| compound | symmetry | system | method | remark | result | experiment |
|---|---|---|---|---|---|---|
| Zn2Ti3O8(0001) slab | R-3m | 9.4 Å film | PBEsol | - | electron affinity (EA) 4.3 eV | - |
| beta-H2NiO2 | - | sheet, 3 layers | r²SCAN+rVV10 | - | directionally averaged hole effective mass (harmonic mean) 1.108 mₑ; max. atomic spin moment m_s 1.686 Bohr magnetons | - |
| In2AlAs3(100) slab | I-4m2 | 10.5 Å film | SevenNet-l3i5 (machine-learned potential) | - | surface energy σ 0.5 J m-2 | - |
| WSSe | R3m | sheet, 2 layers | HSE06@PBE | - | calculated band-gap energy 1.5 eV | WSSe (R3m): optical gap 1.77 eV (film, 1 layer, 295 K, micro-photoluminescence peak) |
| LaYAl2O6 | P4/mmm | - | HSE06@PBE | - | calculated band-gap energy 4.9 eV | - |
| Sc2AlN3 | I4/mmm | - | PBE | - | bulk modulus B 202 GPa | - |
| W4S5Te3 | Cm | Ta substituting for W (next to 5 S and 1 Te), 1 in 8 | PBE+D3(BJ) | - | calculated max. energy gap near E_F 0.513 eV; calculated energy gap between occupied and unoccupied states 0.000 eV | - |
| gamma-Si3N4 | Fd-3m | - | GLLB-SC | - | calculated band-gap energy 5.8 eV | band gap 4.8 eV (c (cubic)) |
| TiSn3S7Se | Cm | sheet, 2 layers | r²SCAN+rVV10 | - | calculated band-gap energy 0.8 eV | - |
| W2SSe3 | P3m1 | - | HSE06 | - | calculated max. energy gap near E_F 1.329 eV; calculated energy gap between occupied and unoccupied states 1.329 eV | - |
| Ge2NI | Pmn2_1 | - | GLLB-SC | - | directionally averaged hole effective mass (harmonic mean) 0.471 mₑ | - |
| β-GaAlO3(100) slab | - | 11.7 Å film | rSCAN | - | electron affinity (EA) 3.4 eV | - |
| MgZnO2 | R-3m | neutral V(O) defect (next to 6 Mg), 32-atom cell | PBE | - | average outward displacement of the defect's nearest neighbors 0.021 Å; max. displacement of host atoms 0.022 Å | - |
| WMo2ReS8 | Pm | sheet, 2 layers | LDA | - | D(E) averaged from about 0.2 eV below to about 0.2 eV above E_F 0.424 states/eV per atom | - |
| Ta3MoW2N6 | P3 | - | PBE | doubtful: the average over energy may be far from the value at the Fermi level itself, and can even change the other way | D(E) averaged from about 0.4 eV below to about 0.4 eV above E_F 0.436 states/eV per atom | - |
| GeC | - | neutral V(C) defect in a sheet, 32-atom cell, Ge-rich | RPBE+D3 | doubtful | E_form 3.5 eV | - |
| FeB-type HfSi | - | - | PBE | - | length of lattice vector a 6.900 Å; cell parameter along the b axis 3.794 Å; c 5.247 Å; ρ 9.990 g cm⁻³; mean NN distance 2.592 Å; shortest interatomic distance 2.474 Å | a = 6.889, b = 3.772, c = 5.223 Å (diffraction, on the paper's own axes), density 10.27 g/cm³ (FeB type) |
| Mn3Sn(0001) slab | P6_3/mmc | 4.2 Å film | r2SCAN | - | D(E) averaged from about 0.2 eV below to about 0.2 eV above E_F 0.826 states/eV per atom; spin polarization around the Fermi energy -42.22 %; max. atomic spin moment m_s 3.490 Bohr magnetons | - |
| Ta2O5 | Cmmm | P(O) defect (site 3 of 3), 5% P | PBE | - | length of lattice vector a 3.822 Å; cell parameter along the b axis 14.04 Å; c 3.862 Å; average distance from the impurity site to the 2 nearest atoms 2.386 Å; volume change per atom 4.717 % | - |
| InAl2Sb3 | Cm | - | r2SCAN | - | length of lattice vector a 7.719 Å; cell parameter along the b axis 13.36 Å; c 4.457 Å | - |
| Mg2Pb | - | (110) film, about 10 Å thick, with Cd for the outermost Pb | HSE03 | - | calculated band-gap energy 0.0 eV | - |
| GaAlNAs | P3m1 | - | LAK | - | D(E) averaged from about 0.4 eV below to about 0.4 eV above E_F 0.090 states/eV per atom | - |
| YAuPb | F-43m | - | PBE | - | D(E) averaged from about 0.2 eV below to about 0.2 eV above E_F 0.073 states/eV per atom | - |
| InGa3Al2P2As4 | Pm | - | PET-MAD-S 1.6 (machine-learned potential) | - | bulk modulus B 67 GPa | - |
| zincblende SnGe | - | In(Sn) defect, 6.25% In | PBE | doubtful | D(E) averaged from about 0.4 eV below to about 0.4 eV above E_F 0.127 states/eV per atom | - |
| InTe | R3m | sheet, 2 layers | HSE06 | - | calculated band-gap energy 1.6 eV | InTe (P63/mmc): band gap 2.1 eV (film, 1 layer, scanning tunnelling spectroscopy) |
| orthorhombic SrCuO2 | - | - | PBE | - | mean atomic volume 15 A^3/atom | - |
| WC-type NbN | - | neutral V(N) defect, 36-atom cell, Nb-rich | PBE | - | E_form 2.0 eV | - |
| AgCu2Sn | Pmmn | - | PBEsol | - | length of lattice vector a 4.417 Å; cell parameter along the b axis 5.803 Å; c 4.780 Å; ρ 9.587 g cm⁻³; mean NN distance 2.699 Å; shortest interatomic distance 2.699 Å | - |
| LaYAl4 | F-43m | Zr(La) defect, 1 in 4 | LDA | - | D(E) averaged from about 0.4 eV below to about 0.4 eV above E_F 0.556 states/eV per atom | - |
| PdPt5Ge3(010) slab | Amm2 | 17.6 Å film | PBEsol | - | work function φ 5.1 eV | - |
| In4NAs3(11-20) slab | R3m | 8.1 Å film | LDA | - | mean NN distance 2.406 Å; film thickness (nucleus to nucleus) 7.048 Å; shortest interatomic distance 2.065 Å | - |